According to PBE+D3(BJ), an atomically thin sheet of monoclinic cadmium zinc chloride CdZnCl$_4$ [P2/m, No. 10] (number of layers: 1) has an avg. NN distance r$_{NN}$ of 2.515 Å, a thickness between the outermost atoms of 2.885 Å, an a-axis length of 3.691 Å and a b of 6.450 Å. According to PBE, a B substitutional on Zn (site 2 of 6) in trigonal Zn$_6$S$_5$Se [P3m1, No. 156] (substituted fraction x = 1/18) (remark: doubtful) has a total spin moment m$_s$ of the cell of 0.375 Bohr magnetons and a largest on-site spin moment of 0.028 Bohr magnetons. At the r2SCAN level, hexagonal indium aluminum oxide InAlO$_3$ (10$\bar{1}$0) [P6$_3$/mmc, No. 194] (d$_{slab}$ = 11.3 Å) shows an electron affinity χ of 3.8 eV. According to PBE, a neutral As-on-Ga antisite in rhombohedral GaInNAs [R3m, No. 160] (pure-element reservoirs, 28-atom supercell) has an E$_{form}$ of 1.8 eV. According to PBEsol, a neutral vanadium-on-Nb antisite in tetragonal vanadium niobium oxide VNbO$_4$ [I4$_1$md, No. 109] (simulation box of 36 atoms) has an electronic density of states near the Fermi level (within about 0.4 eV) of 0.422 states/eV per atom, a spin polarisation near the Fermi level of 80.68 %, a total spin moment m$_s$ of the cell of 12 Bohr magnetons and a largest on-site spin moment of 1.289 Bohr magnetons. At the HSE06@PBE level, tetragonal Li$_4$NH (001) [I4$_1$/a, No. 88] (d$_{slab}$ = 9.8 Å) shows a calculated smallest direct gap of 2.103 eV. According to revTPSS, a neutral Hf self-interstitial in monoclinic Zr$_4$HfC$_2$N$_3$ [C2/m, No. 12] (pure-element reservoirs, 30-atom supercell) (remark: doubtful: it includes the strain energy of another functional's geometry) has an E$_{form}$ of 8.5 eV. According to r2SCAN, a neutral Li vacancy in Li2MgMn3O8 [R-3m] (28-atom cell) has a total spin moment m$_s$ of the cell of 17 Bohr magnetons and a largest on-site spin moment of 2.854 Bohr magnetons. At the PBE level, trigonal Ga$_3$In$_3$SbP$_5$ [P31m, No. 157] (remark: doubtful: it includes the strain energy of another functional's geometry) shows an energy relative to the composition-weighted average of InGaSb$_2$ and InGaP$_2$ in their P3m1 forms of -4.175 meV/atom. According to PBE, a neutral vacancy on the Ge sublattice (next to 3 Fe and 6 Sc) in trigonal scandium iron germanide ScFeGe [P31m, No. 157] (simulation box of 27 atoms) has an average outward displacement of the defect's nearest neighbors of 0.020 Å and a maximum change in position of a host atom of 0.193 Å. At the r2SCAN level, the aluminum arsenide AlAs shows an average volume per atom of 23 Å^3/atom. Experiment gives it a volume of 22.67 Å³/atom (diffraction). At the r2SCAN level, SnO2 [P6422] (remark: doubtful) shows a hole effective mass (harmonic mean over directions) of 6.444 m_0. According to RPBE+D3, a (100) surface slab of gallium oxide Ga$_2$O$_3$ (≈12 Å thick, Ga → In substitution at the outermost Ga sites) has an electron affinity χ of 4.5 eV. At the PBEsol level, a B substitutional on C (next to 1 Hf and 3 Mo) in trigonal MoHf$_2$SiC$_4$ [P3m1, No. 156] (substituted fraction x = 1/16) shows an energy of substitution of 0.7 eV. According to PBEsol, an Al substitutional on Hg in cubic mercury zinc telluride Hg$_3$ZnTe$_4$ [P$\bar{4}$3m, No. 215] (8.33% Al-doped) has a calculated HOMO-LUMO gap of 0.000 eV. According to WC, a neutral vacancy on the O sublattice (next to 2 Ti) in monoclinic barium titanium oxide BaTiO$_3$ [Pm, No. 6] (30-atom supercell at -1% (001) epitaxial strain) (remark: doubtful: the moment doesn't fit the electron count, so bands are partly filled on this k-mesh) has a total spin moment m$_s$ of the cell of 1.429 Bohr magnetons and a largest on-site spin moment of 0.378 Bohr magnetons.